Simulation summary

Within N12, a Nb-for-Hf substitution (Nb_Hf) in HfNiP (Pnma) (1/8 substitution) (remark: doubtful: it includes the strain energy of another functional's geometry) is found to have a ΔE_sub of 0.56 eV.

A neutral Bi monovacancy (V_Bi) (5-fold site) in a sheet of Bi2Te3 (simulation box of 30 atoms) was studied in r²SCAN, where its distance between the outermost atomic planes equals 6.552 Å, its average outward displacement of the defect's nearest neighbors equals -0.451 Å and its maximum host-atom displacement Δr_max equals 2.371 Å.

Within r²SCAN, ordered ZnS0.5Se0.5 (Pmc21) is found to have a volume per atom of 21.1 Å^3/atom.

Within rVV10, 4H-SnS2 is found to have a calculated max. energy gap near EF of 0.843 eV and a calculated energy of the lowest unoccupied state relative to the highest occupied state of 0.843 eV. When it is measured, the band gap is 2.22 eV (4-layer polytype, optical absorption).

A neutral Y-on-Pd antisite in YPd2Al (P63/mmc) (32-atom cell) was studied in r²SCAN, where its average outward displacement of the defect's nearest neighbors equals 0.112 Å and its maximum host-atom displacement Δr_max equals 0.315 Å.

Within HSE12s, a neutral Zn-on-Al antisite in Zn3Al (I4/mmm) (32-atom cell) is found to have a D(E) averaged from about 0.4 eV below to about 0.4 eV above EF of 0.260 states/eV per atom.

Within HSE, an Al-for-C substitution (Al_C) in rhombohedral BaCN2 (1/12 substitution) is found to have a ΔE_sub of 3.92 eV.

Within LDA, the (10-10) surface of Sc6RuGa2 (P-62m) (6.6 Å film) (remark: doubtful: it includes the strain energy of another functional's geometry) is found to have an E_surf of 1.56 J m⁻².

the (001) NbRh8 surface (I4/mmm) (7.6-Å-thick slab) was studied in r²SCAN+rVV10, where its D(E) averaged from about 0.2 eV below to about 0.2 eV above EF equals 1.469 states/eV per atom.

Within r²SCAN, neutral interstitial H (H_i) in NbTi5O12 (C2/m) (36 atoms per supercell, pure elements as reference) is found to have an E_f of 0.69 eV.

Ag2Al2SeS3 (C2) was studied in HSE, where its calculated E_gap equals 2.96 eV.

Within r²SCAN+SOC, Nb3WMo6 (P21/m) is found to have a D(E) averaged from about 0.4 eV below to about 0.4 eV above EF of 0.498 states/eV per atom.

Within PET-MAD-S 1.6 (machine-learned potential), CaY2Ru (P4/mmm) is found to have a compression modulus of 41 GPa.

Within r²SCAN, the (100) ScZr2Zn5 surface (I4/mmm) (6.6-Å-thick slab) is found to have a D(E) averaged from about 0.2 eV below to about 0.2 eV above EF of 0.782 states/eV per atom.

Within GGA-PBEsol, HfZrCS (R3m) is found to have a calculated E_gap of 0.00 eV.

Within PET-OMat-S (machine-learned potential), a Te-for-S substitution (Te_S) in zinc blende ZnS (F-43m) (1/16 substitution) is found to have a ΔE_sub of 1.12 eV.

Within optB88-vdW, the (110) HfAuCuIn surface (F-43m) (6.9-Å-thick slab) is found to have an electron work function of 4.82 eV.

CuInTe2 (Pmn21) was studied in LDA, where its calculated E_gap equals 0.00 eV. Experimentally, CuInTe2 (I-42d) has a band gap of 0.95 eV.

A S-for-O substitution (S_O) (site 3 of 3) in Lu2Si2O7 (C2/m) (1/28 substitution) was studied in HSE, where its cell length a equals 6.796 Å, its b-axis length equals 9.027 Å, its c-axis length equals 4.739 Å, its average distance from the dopant atom to the nearest neighboring atom equals 2.061 Å and its relative variation of the volume per atom equals 2.227 %.

Within r²SCAN, the (110) surface of Sr3Cu2In4 (C2/m) (4.3 Å film) is found to have a D(E) averaged from about 0.2 eV below to about 0.2 eV above EF of 0.379 states/eV per atom.

P substituting for C (next to 3 Hf and 3 Nb) in HfTaNb2C4 (R3m) (1 in 16) was studied in r²SCAN, where its D(E) averaged from about 0.4 eV below to about 0.4 eV above EF equals 0.269 states/eV per atom.

Within r²SCAN+SOC, Li substituting for Ag in Pd6AgSb (P4/mmm) (1 in 4) (remark: doubtful: it includes the strain energy of another functional's geometry) is found to have a ΔE_sub of -0.78 eV.

Within GGA-PBEsol, Mn2Fe4MgZnN2 (I4/mmm) is found to have a D(E) averaged from about 0.4 eV below to about 0.4 eV above EF of 0.890 states/eV per atom, a spin polarization near the Fermi level of -16.76 %, a Voigt–Reuss–Hill shear modulus of 113.2 GPa, a Hill-averaged Young's modulus of 288.1 GPa, a maximum phonon frequency at Γ (simulation cell) of 721.6 cm^-1 and a maximum local spin moment of 1.318 Bohr magnetons.

Within PET-OMat-S (machine-learned potential), PbGe5Se6 (P-62m) (remark: doubtful: the cell and its end members may not have kept one structure) is found to have a PbSe–GeSe mixing energy (P63/mmc endmembers as reference) of 17.15 meV atom⁻¹.